Computed values

At the HLE17 level, GaPSe4 [P-42c, tetragonal] (under 0.5 GPa) shows a calculated Eg of 1.86 eV. According to AM05, Ta2WCo [Fm-3m] has a calculated Eg of 0.00 eV. According to HSE, SrGeSb2O8 [C2/m, monoclinic] has a calculated Eg of 3.57 eV. At the GGA-PBEsol level, FeGa2Te4 [P-42m, tetragonal] (remark: not the ground state) shows a calculated Eg of 0.00 eV. At the TASK level, CuZn2GaTe4 [I-42m] (on the lattice of CuCd2GaTe4) shows a calculated Eg of 1.08 eV. At the GGA-PBEsol level, CdHg3Zn4Se8 [P3m1, trigonal] (lattice fixed to that of CdHg3Zn4S8) shows a calculated Eg of 0.00 eV. At the evGW0@r2SCAN level, Cu2CdSiSeTe3 [Cm, monoclinic] (-2% [100] uniaxial strain) shows a calculated Eg of 0.98 eV. At the WC level, MgO [Fm-3m, cubic] (+4.5% shear, axes [001] and [110]) shows a calculated Eg of 4.53 eV. When unstrained MgO (Fm-3m) is measured, the band gap is 7.6 eV. At the r²SCAN level, MgGeO3 [R32, rhombohedral] shows a calculated Eg of 3.81 eV. Experiment gives MgGeO3 (Pbca) an optical gap of 5.68 eV (polycrystal, 295 K, diffuse reflectance). At the DD-r2SCANH level, Na2ZnO2 [I4/mmm, tetragonal] shows a calculated Eg of 4.58 eV. At the DD-r2SCANH level, pyrite-type SnN2 shows a calculated Eg of 2.44 eV. At the HSE level, Cd4PbS4Se [R3m] shows a calculated Eg of 1.86 eV.